DFT results

## eulytite (Bi4O12Si3), bismuth-site lithium (LiBi), 1 out of 8
DFT-HSE06 results
computed widest gap near the Fermi level: 2.825 eV
computed gap between filled and empty levels: 2.034 eV
experimental value: undoped Bi4O12Si3 (I-43d): optical gap = 4.35 eV (single crystal, transmission cut-off wavelength)

## I6Li2Te, neutral vacant tellurium site (VTe) in a sheet, supercell of 63 atoms
DFT (LDA) results
work function: 5.8 eV

## Ga3O2Sc9 (space group P-3m1), neutral vacant scandium site (VSc) (14-fold site), supercell of 28 atoms
r2SCAN+SOC results
density of states within about 0.4 eV of the Fermi level: 0.820 states/eV per atom

## AcNa2Se4Y (space group P2/m), sodium-site lead (PbNa) (site 1 of 2), 1 out of 8
DFT-PBEsol results
substitution energy: 2.1 eV

## CoPS (space group P21/c)
SG4 results
computed band gap: 0.2 eV
experimental value: CoPS (pyrite-type derivative, tetragonal): band gap = 0.4 eV (298 K)

## Bi2CuY (space group P4/nmm)
PET-MAD-S 1.6 (machine-learned potential) results
remark: without LO-TO splitting
highest zone-center phonon: 143 cm⁻¹

## ordered SnS1.5Se0.5 (space group P-1), 2D form, 2-layer
rVV10 results
computed smallest direct gap: 0.914 eV

## HfSe4Sr2 (space group P21/m)
DFT-HSE06 results
mean distance from Sr to its 6 nearest neighbours: 3.205 Å

## Al5Co6Ta (space group Cmmm), (010) facet, 12.2 Å slab
DFT-HSE06 results
remark: doubtful
work function: 4.7 eV

## I6Pb5S2 (space group C2/m), 2D form, 1-layer
rVV10 results
hole mass (harmonic mean over directions): 2.186 m_e

## AlCo2Si (space group Fm-3m), neutral antisite cobalt on the aluminum sublattice (CoAl), supercell of 32 atoms
DFT-r2SCAN results
mean outward shift of the defect site's first shell of neighbours: -0.018 Å
largest shift of a host atom: 0.018 Å

## ordered Ag3In0.5Al0.5 (space group R-3), neutral antisite indium on the aluminum sublattice (InAl), 32-site supercell, all Δμ = 0 relative to the elemental phases
PET-OMat-S (machine-learned potential) results
formation energy: -0.1 eV

## Au2Ca5 (space group P-1), calcium-site strontium (SrCa) (3-fold site), 1 out of 20
DFT-PBEsol results
density of states within about 0.4 eV of the Fermi level: 0.840 states/eV per atom

## CdI2, neutral vacant cadmium site (VCd) in a sheet, supercell of 36 atoms
r2SCAN+D4 results
net spin moment of the cell: 1.995 μB
largest spin moment on one atom: 0.173 μB

## Hf2Ni2AlSb (space group I-42d)
PET-OMat-S (machine-learned potential) results
formation energy: -0.6 eV per atom

## C2SSiTi4 (space group P-6m2)
optB88-vdW results
density of states within about 0.4 eV of the Fermi level: 0.382 states/eV per atom

## As2CaTa (space group R-3m), arsenic-site phosphorus (PAs), 1 out of 14
r2SCAN+D3(BJ)-ATM+SOC results
density of states within about 0.4 eV of the Fermi level: 0.415 states/eV per atom

## AsNaS2 (space group Cc)
DFT-r2SCAN results
computed widest gap near the Fermi level: 1.797 eV
computed gap between filled and empty levels: 1.797 eV
experimental value: AsNaS2 (P21/c): band gap = 2.23 eV

## Pt3S2Se8Sn2 (space group P3m1), neutral selenium interstitial (Se_i), 45-site supercell, all Δμ = 0 relative to the elemental phases
DFT (LDA) results
remark: doubtful: it includes the strain energy of another functional's geometry
formation energy: 1.2 eV

## SiTe (space group Cmc21), 2D form, 3-layer
HSE06+D3 results
electron affinity: 3.8 eV

## Ni3PtSi6V2 (space group Fmm2)
DFT-PBEsol results
formation energy: -0.4 eV per atom

## B6Np (space group P4/mmm)
BLYP results
largest spin moment on one atom: 3.771 μB

## Al8Mo3 (space group C2/m), aluminum-site lithium (LiAl) (site 4 of 4), 1 out of 24
DFT-r2SCAN results
density of states within about 0.4 eV of the Fermi level: 0.281 states/eV per atom

## Li4O8SeTe (space group P2221)
DFT-PBEsol results
transverse speed of sound in a polycrystal: 3.225 km/s
elastic Debye temperature: 490.1 K

## As2Au2Pd3Sn (space group Cm)
DFT-HSE06 results
remark: doubtful: the cell and its end members may not have kept one structure
energy of mixing from Au5SnAs2 and Pd5SnAs2 in the Immm structure: -11.04 meV/atom

## ordered CdS0.8Se0.2 (space group I-4), (100) facet, 13.9 Å slab
HISS+SOC results
computed band gap: 2.1 eV

## BaGeNi2 (space group P63/mmc), germanium-site tin (SnGe), 1 out of 8
DFT-HSE06 results
density of states within about 0.4 eV of the Fermi level: 0.516 states/eV per atom

## AuLaSSrTe2 (space group Cmcm), (010) facet, 14.4 Å slab
PBEsol+D3(BJ) results
remark: doubtful: it includes the strain energy of another functional's geometry
surface energy: 1.0 J/m²

## Co2Al3 (space group I4/mmm), (001) surface, 14.1 Å film
DFT (LDA) results
computed band gap: 0.0 eV

## wurtzite-stannite Cu2HgS4Si, copper-site calcium (CaCu), 1 out of 8
DFT-PBEsol results
substitution energy: -1.7 eV

## BeP2 (space group P41212), Sc substituting for Be, 1 in 16
DFT-r2SCAN results
lattice constant a: 4.822 Å
lattice constant c: 17.21 Å
mean distance from the doped site to its 4 nearest neighbours: 2.564 Å
change in volume per atom: 1.570 %

## Hf2MoS5Se5Ti2 (space group Cm)
SevenNet-0 (machine-learned potential) results
remark: doubtful: it includes the strain energy of another functional's geometry
energy of mixing from Hf3Ti2S5Se5 and Mo3Ti2S5Se5 in the Cm structure: 22.70 meV/atom